{"formula": "NiPtRu₂", "sg": "#8", "xc": "PBEsol", "density of states within about 0.2 eV of the Fermi level [states/eV per atom]": 1.132, "mean Fermi velocity [10⁵ m/s]": 3.477}
{"formula": "Ag₂Li", "case": "thin film exposing the (001) face, approximately 14 Å in thickness, {0001}-oriented with respect to the parent hexagonal axes", "xc": "PBE+D3(BJ)", "density of states within about 0.2 eV of the Fermi level [states/eV per atom]": 0.299}
{"formula": "TiHfN", "sg": "#65", "case": "(010) surface, t_film = 3.7 Å", "xc": "rev-vdW-DF2", "density of states within about 0.2 eV of the Fermi level [states/eV per atom]": 0.980}
{"formula": "VTaC₂", "sg": "#166", "case": "(10-10) surface, t_film = 5.3 Å", "xc": "PBE", "density of states within about 0.2 eV of the Fermi level [states/eV per atom]": 0.491}
{"formula": "TiZrN₂", "sg": "#187", "case": "(11-20) surface, t_film = 4.6 Å", "xc": "PBEsol", "density of states within about 0.2 eV of the Fermi level [states/eV per atom]": 0.676}
{"formula": "Ni₂ScSi₂", "sg": "#139", "case": "(100) surface, t_film = 7.6 Å", "xc": "r2SCAN", "density of states within about 0.2 eV of the Fermi level [states/eV per atom]": 0.645}
{"formula": "SnNi₂Sc₂", "sg": "#127", "xc": "r2SCAN", "density of states within about 0.2 eV of the Fermi level [states/eV per atom]": 0.646}
{"formula": "Ti₂CN", "sg": "#166", "case": "(11-20) surface, t_film = 4.5 Å", "xc": "vdW-DF2", "density of states within about 0.2 eV of the Fermi level [states/eV per atom]": 0.448}
{"formula": "Ti₂HfN₃", "sg": "#164", "xc": "PBEsol", "density of states within about 0.2 eV of the Fermi level [states/eV per atom]": 0.346, "shear modulus (Hill average) [GPa]": 185.2, "Young's modulus (Hill average) [GPa]": 457.1, "elastic constant C11 [GPa]": 517.7, "elastic constant C12 [GPa]": 142.4, "elastic constant C13 [GPa]": 191.8}
{"formula": "NiPdGeSi", "sg": "#26", "xc": "PBE", "density of states within about 0.2 eV of the Fermi level [states/eV per atom]": 0.247}
{"formula": "CoIrGeSi", "sg": "#4", "case": "(100) surface, t_film = 9.3 Å", "xc": "PBEsol", "density of states within about 0.2 eV of the Fermi level [states/eV per atom]": 0.833}
{"formula": "RhRu", "sg": "#166", "case": "(11-20) surface, t_film = 8.0 Å", "xc": "PW91", "density of states within about 0.2 eV of the Fermi level [states/eV per atom]": 1.442}
{"formula": "W4Mo", "sg": "R-3m", "case": "(0001) surface, 9.1 Å film", "xc": "r2SCAN", "density of states within about 0.2 eV of the Fermi level [states/eV per atom]": 0.676}
{"formula": "Ni₆Pt", "sg": "#12", "xc": "PBEsol", "density of states within about 0.2 eV of the Fermi level [states/eV per atom]": 1.637, "spin polarisation near the Fermi level [%]": -75.22, "largest spin moment on one atom [μB]": 0.663}
{"formula": "FeNi", "sg": "#99", "experimental value": "FeNi (alloy, Fm-3m): ordered moment 2.6 μB (for Fe, neutron diffuse scattering)", "xc": "RPBE", "density of states within about 0.2 eV of the Fermi level [states/eV per atom]": 0.748, "spin polarisation near the Fermi level [%]": -55.87, "largest spin moment on one atom [μB]": 2.728}
{"formula": "MoPt2", "case": "(001) film, about 12 Å thick, with Ag for the outermost Pt", "xc": "PBEsol", "density of states within about 0.2 eV of the Fermi level [states/eV per atom]": 0.753}
{"formula": "NbTiSi₂", "sg": "#71", "case": "(100) surface, t_film = 5.4 Å", "xc": "PBEsol", "density of states within about 0.2 eV of the Fermi level [states/eV per atom]": 0.897}
{"formula": "HgNi₂Si", "sg": "#123", "case": "(110) surface, t_film = 8.1 Å", "xc": "PBE", "density of states within about 0.2 eV of the Fermi level [states/eV per atom]": 0.430}
{"formula": "Ti₂Te₂P", "sg": "#166", "case": "two-dimensional crystal, 3-layer-thick film", "xc": "LDA (VWN)", "density of states within about 0.2 eV of the Fermi level [states/eV per atom]": 0.473}
{"formula": "HfTiCN", "sg": "#160", "case": "(11-20) surface, t_film = 9.4 Å", "xc": "r2SCAN+SOC", "density of states within about 0.2 eV of the Fermi level [states/eV per atom]": 0.369}
{"formula": "TaC", "sg": "#216", "case": "(110) surface, t_film = 5.1 Å", "xc": "PBEsol", "remark": "doubtful", "density of states within about 0.2 eV of the Fermi level [states/eV per atom]": 0.268}
{"formula": "Ru₂NbTi", "sg": "#225", "case": "(110) surface, t_film = 6.6 Å", "xc": "r2SCAN", "remark": "doubtful", "density of states within about 0.2 eV of the Fermi level [states/eV per atom]": 0.613}
{"formula": "NiRu", "sg": "#12", "case": "(100) surface, t_film = 16.7 Å", "xc": "PBE", "density of states within about 0.2 eV of the Fermi level [states/eV per atom]": 1.249}
{"formula": "CdGeSe3", "sg": "R3m", "xc": "optB86b-vdW", "density of states within about 0.2 eV of the Fermi level [states/eV per atom]": 0.642}
{"formula": "B2 PdAl", "sg": "Pm-3m", "case": "(110) surface, 8.7 Å film", "xc": "RPBE", "density of states within about 0.2 eV of the Fermi level [states/eV per atom]": 0.411}
{"formula": "CoMnP", "sg": "#62", "case": "(010) surface, t_film = 6.8 Å", "xc": "PBEsol", "density of states within about 0.2 eV of the Fermi level [states/eV per atom]": 0.666, "spin polarisation near the Fermi level [%]": -15.11, "largest spin moment on one atom [μB]": 3.169}
{"formula": "CrTiH", "sg": "#38", "case": "(010) surface, t_film = 4.8 Å", "xc": "PBEsol", "remark": "doubtful", "density of states within about 0.2 eV of the Fermi level [states/eV per atom]": 0.906}
{"formula": "MoReS₂Se₂", "sg": "#12", "case": "two-dimensional crystal, 1 ML", "xc": "optB86b-vdW", "density of states within about 0.2 eV of the Fermi level [states/eV per atom]": 0.482}
{"formula": "GaIn₂N₂As", "sg": "#44", "case": "(010) surface, t_film = 7.5 Å", "xc": "PBEsol", "density of states within about 0.2 eV of the Fermi level [states/eV per atom]": 0.177}
{"formula": "NiPtZr₂", "sg": "#38", "case": "(010) surface, t_film = 6.7 Å", "xc": "vdW-DF-cx", "density of states within about 0.2 eV of the Fermi level [states/eV per atom]": 0.888}
{"formula": "CoB", "sg": "#62", "case": "(010) surface, t_film = 9.1 Å", "xc": "WC", "remark": "doubtful", "density of states within about 0.2 eV of the Fermi level [states/eV per atom]": 0.272}
{"formula": "Ti₂SiGe", "sg": "#12", "case": "(010) surface, t_film = 3.6 Å", "xc": "PW91", "density of states within about 0.2 eV of the Fermi level [states/eV per atom]": 1.362}